Simulation summary

Calculations on In4SbBi3 (Amm2, No. 38) with GGA-PBE yield a computed band gap of 0.00 eV.
Measurements on unstrained InSe (P63/mmc) find a band gap of 1.34 eV (12 K, photoluminescence). With GW (G0W0@PBE), we obtain for beta-InSe (+1.6% biaxial strain in the (0001) plane, other dimensions held) a computed band gap of 0.64 eV.
Measurements on SiC (4H, P63mc) find a band gap of 3.2 eV (298 K). Calculations on SiC (P3m1, No. 156) with GGA-PBEsol yield a computed band gap of 1.63 eV.
With GGA-PBEsol, we obtain for Pb2CdAs2 (Cmc2_1, No. 36) a computed band gap of 0.38 eV.
Calculations on BAlNP (R3m) (+2% biaxial strain in the (0001) plane, other dimensions held) with GGA-PBEsol yield a computed band gap of 0.84 eV.
With HSE03, we obtain for KNaNb2O6 (R3m, No. 160) (+1.2% shear strain between [0001] and [1-100]) a computed band gap of 3.53 eV.
Measurements on unstrained HfSe2 (P-3m1) find a band gap of 1.13 eV. Calculations on 1T-HfSe2 (P-3m1, No. 164) (+3% biaxial strain in the (0001) plane) with HSE06@PBE yield a computed band gap of 1.15 eV.
With GGA-PBE, we obtain for In3Ga3WO12 (R3, No. 146) (-1% biaxial strain in the (0001) plane) a computed band gap of 1.91 eV.
With HSE06@PBE, we obtain for LiNbS3 (R-3, No. 148) a computed band gap of 1.87 eV.
Calculations on TaNb6P7 (R-3m, No. 166) with vdW-DF-C09 yield a computed band gap of 0.00 eV.
With HSE, we obtain for NbPO5 (P4/nmm, No. 129) (started as P4/n) a computed band gap of 4.89 eV.
Experiment gives unstrained Ag2ZnGeS4 (phase not stated) a band gap of 2.5 eV (powder). With AM05, we obtain for Ag2ZnGeS4 (I-4, No. 82) (+1.5% biaxial strain in the (001) plane) a computed band gap of 0.98 eV.